Calculated properties

[DFT (r2SCAN)] RhSn2 in I4/mcm, (110) plane strained biaxially by +2%, remaining dimensions unchanged: electronic DOS in a window of about ±0.2 eV centered on the Fermi energy = 0.403 states/eV per atom, mean biaxial stress (tension positive) = 4.936 GPa
[hybrid DFT (HSE06)] AlW7 in P4/mmm: calculated E_gap = 0.00 eV
[DFT (r2SCAN)] PtAgCuAl in Pmmm, strained +0.75% in shear between [010] and [100]: electronic DOS in a window of about ±0.2 eV centered on the Fermi energy = 0.350 states/eV per atom, mean Fermi velocity ⟨vF⟩ = 7.555 10⁵ m/s, E_strained − E_unstrained = 0.249 meV per atom, shear stress component = 0.737 GPa
[PET-OMat-S (machine-learned potential)] Hf3Zr3PdSb2 in P-62m (remark: without LO-TO splitting): highest-frequency Γ mode without LO–TO splitting = 194 cm-1
[HSEsol] Ti3C2Si in P63/mmc, +1% biaxial strain in the (10-10) plane: V/N = 11.8 Å3/atom [measured: unstrained Ti3C2Si (P63/mmc): volume 12.06 Å³/atom (diffraction)]
[DFT-LDA] HfZr2Pd4As4 in Pm: electronic DOS in a window of about ±0.4 eV centered on the Fermi energy = 0.246 states/eV per atom
[PET-OMAD-S (machine-learned potential)] ordered Mg0.8Zn0.2S in R3m: K0 = 59 GPa
[DFT (r2SCAN)] cubic double perovskite strontium aluminum niobate (remark: doubtful): directionally averaged hole effective mass (harmonic mean) = 1.167 mₑ
[DFT (PBEsol)] Au2HgGeS4 in I-42m: V/N = 22.5 Å3/atom
[DFT (PBEsol)] YCoIr4 in Cmmm, pressure: 5 GPa: calculated E_gap = 0.00 eV
[vdW-DF-cx] C4H8CuN2O4 in P2_1/c, pressure: 6 GPa: net magnetization = 0.05 μ_B/atom
[MS0] C6H6Se4 in P21, at 1.5 GPa: calculated E_gap = 1.08 eV